First-principles data

crystal & space group & case & experimental value & functional & remark & result \\
\hline
GaBP₂ & P4̄m2, no. 115 & - & - & DFT-PBEsol & - & shear modulus (Hill average) 83.53 GPa; Young's modulus (Hill average) 202.6 GPa; elastic constant C11 233.3 GPa; elastic constant C12 35.78 GPa; elastic constant C13 73.19 GPa \\
MgAl2SnO6 & R32 & - & - & rigid-ion Morse (force field) & - & volume 9.6 Å³ per atom \\
HfZr₃S₈ & P4̄m2, no. 115 & - & - & DFT-PBE & - & lattice constant a 4.408 Å; lattice constant c 12.82 Å; density 4.723 g/cm³; mean distance to the nearest neighbour 2.550 Å \\
berndtite (SnS₂) & P3̄m1, no. 164 & - & - & MACE-MPA-0+D3(BJ) (machine-learned potential) & - & elastic constant C44 13.37 GPa; Poisson's ratio (Hill average) 0.245 \\
S & P3₂21, no. 154 & 4.5 GPa & S (Fddd) at ambient pressure: volume = 25.76 Å³/atom (298 K, diffraction) & PET-OMat-S (machine-learned potential) & doubtful: it relaxed to a cell whose proportions differ from the given one's by over 8% & volume 20.6 Å³ per atom \\
InGaPAs & P3m1 & -2.4% biaxial strain in the (0001) plane & - & MACE-MPA-0 (machine-learned potential) & - & energy relative to the unstrained cell 11.66 meV/atom; mean in-plane stress, positive in tension -3.175 GPa \\
MoP & P-6m2 & +1.6% uniaxial strain along [0001], other dimensions held & - & revPBE & - & density of states within about 0.2 eV of the Fermi level 0.383 states/eV per atom; mean Fermi velocity 6.312 10⁵ m/s \\
Sr₂SnZrO₆ & Amm2, no. 38 & 8 GPa & - & rigid-ion Morse (force field) & - & volume 13.4 Å³ per atom \\
Al₃B₅C & Amm2, no. 38 & in the Mg₃B₅C lattice & - & DFT-PBE & - & calculated band gap 0.00 eV \\
CuGaO₂ & R3m, no. 160 & - & CuGaO2 (delafossite, R-3m): bulk modulus = 202 GPa (powder) & MACE-MPA-0 (machine-learned potential) & - & bulk modulus 96 GPa \\
Ba₂SnTiO₆ & P4/mmm, no. 123 & under biaxial strain of +1.5% in the (001) plane & - & PET-OMat-S (machine-learned potential) & - & volume 14.2 Å³ per atom \\
TiZr₂VSi₄ & Pmm2, no. 25 & - & - & LDA (VWN) & - & density of states within about 0.2 eV of the Fermi level 0.588 states/eV per atom \\
enargite Cu₃AsS₄ & - & +1.6% (001) biaxial strain, out-of-plane dimension fixed & unstrained Cu3AsS4 (Pmn21): smallest direct gap = 1.44 eV (optical and photocurrent spectra) & DFT-r2SCAN & doubtful: the gap is so narrow that the bands may be crossed or inverted & calculated smallest direct gap 0.110 eV \\
α-BeCl₂ & - & - & volume = 22.58 Å³/atom (diffraction) & rVV10 & - & volume 21.6 Å³ per atom \\
Al₃Fe & Pm3̄m, no. 221 & - & - & DFT-r2SCAN & doubtful & elastic constant C44 105.7 GPa; Poisson's ratio (Hill average) 0.267; longitudinal speed of sound in a polycrystal 7.622 km/s; transverse speed of sound in a polycrystal 4.300 km/s; elastic Debye temperature 600.8 K \\
ScIn₂GaO₆ & P6̄m2, no. 187 & - & - & DFT-r2SCAN & doubtful & hole mass (harmonic mean over directions) 1.767 m_e \\
TiMo3N4 & P2/m & - & - & optB88-vdW & doubtful: it includes the strain energy of another functional's geometry & formation energy -0.91 eV per atom \\
Ta₂NbCN₂ & Pm, no. 6 & - & - & DFT (LDA) & doubtful: it includes the strain energy of another functional's geometry & formation energy -1.12 eV per atom \\
Pb₂CdTe₃ & P3̄m1, no. 164 & - & - & MACE-MPA-0 (machine-learned potential) & - & lowest optical phonon at the zone centre (negative if imaginary) 32.65 cm⁻¹ \\
ThCr2Si2-type LaNi₂As₂ & - & - & - & PET-OMat-S (machine-learned potential) & - & formation energy -0.83 eV per atom \\
Hf3Ni7C2 & P63/mmc & - & - & DFT-PBE & - & magnetic moment 0.00 μB per atom \\
ZrTaNb₄N₆ & P3m1, no. 156 & +1.5% (0001) biaxial strain, out-of-plane dimension fixed & - & PET-MAD-S 1.6 (machine-learned potential) & - & energy relative to the unstrained cell 9.576 meV/atom; mean in-plane stress, positive in tension 9.269 GPa \\
Cd₂ZnTe₃ & Imm2, no. 44 & -0.75% axial strain in the [001] direction & - & MACE-MPA-0 (machine-learned potential) & without LO-TO splitting & highest zone-center phonon 160 cm⁻¹ \\
MgZn₂S₂Se & P3m1, no. 156 & - & - & DFT-PBEsol & - & formation energy -0.95 eV per atom \\
Ga₂SeS & P6₃mc, no. 186 & +1% axial strain in the [11̄00] direction & - & PBE+D3(BJ) & - & electron effective mass 0.15 electron masses \\
NiAs-type MnSe & P63/mmc & - & MnSe (NaCl type, Fm-3m): band gap = 2.5 eV & DFT-HSE06 & - & calculated band gap 1.85 eV \\
Nb4O5S5 & P-1 & - & - & DFT-PBEsol & doubtful & density of states within about 0.4 eV of the Fermi level 0.243 states/eV per atom \\
BaFe₄Sn₂ & I4/mcm, no. 140 & - & - & DFT-PBE & - & magnetic moment 1.35 μB per atom \\
NaLiCl2 & P4/mmm & - & - & TPSS & doubtful; without LO-TO splitting & highest zone-center phonon 277 cm⁻¹ \\
ScGaN₂ & P3m1, no. 156 & in the ScAlN₂ lattice & - & DFT-PBE & - & bulk modulus 176 GPa \\
Ga₂Al₂PSb₃ & Pm, no. 6 & - & - & DFT (LDA) & doubtful: it includes the strain energy of another functional's geometry & formation energy -0.16 eV per atom \\
NaLiLa₂Se₄ & P4/mmm, no. 123 & - & - & PET-OMAD-S (machine-learned potential) & - & formation energy -1.61 eV per atom \\